Simulation summary

- O6 Pb1 Sr2 Ti1 [P4/mmm]: DFT-PBEsol enthalpy of formation -2.45 eV atom⁻¹
- F11 La1 V2 [I4/mcm]: PBE+U enthalpy of formation -3.43 eV atom⁻¹
- TaSbI [P-6m2]: r2SCAN+D3(BJ) theoretical density 9.036 g cm⁻³, mean nearest-neighbour (NN) spacing 2.847 Å, unit cell dimension a 3.431 Å, c 30.98 Å, first-shell ⟨d⟩ at the Sb site 2.975 Å
- rutile GeO2 [P42/mnm]: DFT-PBE atomic volume 9.9 Å3/atom; vs experiment: volume 9.22 Å³/atom (diffraction)
- strontium hafnium oxide [Imma], -1% uniaxial deformation along [100]: AM05 energy difference ΔE with respect to the unstrained lattice 1.051 meV per atom, uniaxial tensile stress (negative in compression) -2.496 GPa
- TiSi2C3 [I-4m2], -1% biaxial strain in the (001) plane: DFT-PBE unit cell dimension a 3.133 Å, c 13.78 Å, theoretical density 3.439 g cm⁻³, mean nearest-neighbour (NN) spacing 1.919 Å, shortest bond length from Ti to its first coordination sphere 2.023 Å, d_max from Ti to its first coordination shell 2.023 Å
- CsCl-type YCu: DFT-PBE density of states N(E) averaged over approximately EF ± 0.2 eV 0.597 states/eV per atom, average Fermi velocity 5.740 10⁵ m/s
- As1 Cu1 In2 S2 [I-4m2]: DFT-PBEsol atomic volume 23.1 Å3/atom
- Ga1 N2 O8 Sc1 [P-4]: DFT-PBEsol lowest Γ-point phonon frequency excluding acoustic modes (imaginary reported as negative) -39.23 cm-1
- Mo1 S3 Se1 W1 [P3m1]: TPSS calculated min. direct gap 1.423 eV
- Pb2HfNbO6 [P4mm], at 9 GPa: PW91 Fermi-level density of states 0.452 states/eV per atom
- Fe3 Zn1 [Pm-3m], at the lattice parameters of Fe3Ag: DFT-PBEsol elastic constant C12 110.1 GPa, elastic constant C44 96.45 GPa, maximum atom-resolved spin moment 2.568 μB, Poisson's ratio (Voigt–Reuss–Hill average) 0.333
- LiNbO3-type zinc metagermanate, +2% biaxial strain parallel to (10-10): DFT (LDA) calculated VBM–CBM gap 1.51 eV
- S7 Se1 W4 [R3m], -0.5% biaxial strain parallel to (0001): DFT (LDA) energy difference ΔE with respect to the unstrained lattice 0.877 meV per atom, ⟨σ∥⟩ (tension positive) -1.532 GPa
- C3 Cr1 Nb1 Ta1 [I4mm]: DFT-PBE magnetization M 0.31 μB/atom
- Al1 Nb1 Te4 [I222]: DFT (LDA) calculated min. direct gap 0.545 eV
- Al2 Cu1 Ni2 Ru1 [P-4m2], at a pressure of 10 GPa: DFT-PBEsol unit cell dimension a 4.014 Å, c 5.162 Å, theoretical density 6.708 g cm⁻³, mean nearest-neighbour (NN) spacing 2.343 Å, shortest bond length from Ni to its first coordination sphere 2.358 Å, d_max from Ni to its first coordination shell 2.843 Å
- F2 H1 Y1 [P4/mmm]: PBE0 calculated VBM–CBM gap 6.32 eV
- NbMg [Pm-3m]: MACE-MPA-0 (machine-learned potential) atomic volume 18.7 Å3/atom
- Al2 Co1 Ni1 [Pmm2], +0.5% uniaxial deformation along [001]: SCAN density of states N(E) averaged over approximately EF ± 0.2 eV 0.516 states/eV per atom, average Fermi velocity 3.653 10⁵ m/s
- yttrium hexaboride [Pm-3m]: DFT-PBEsol B0 177 GPa; vs experiment: bulk modulus 165.9 GPa (cubic CaB6-type, 300 K, synchrotron X-ray diffraction in diamond anvil cell)
- Ba2RuPbO6 [P4/mmm], +2.4% uniaxial strain along [100]: DFT-PBE (remark: doubtful) density of states N(E) averaged over approximately EF ± 0.2 eV 0.163 states/eV per atom, spin polarisation near the Fermi level -23.24 %
- Cd1 Se1 Te1 Zn1 [Pmm2]: Stillinger-Weber (force field) atomic volume 28.0 Å3/atom
- Ga4 Mn1 [Im-3m]: DFT (LDA) maximum atom-resolved spin moment 1.155 μB; vs experiment: ordered moment 0.8 μB (for Mn, at 1.5 K, by neutron powder diffraction, on a polycrystal)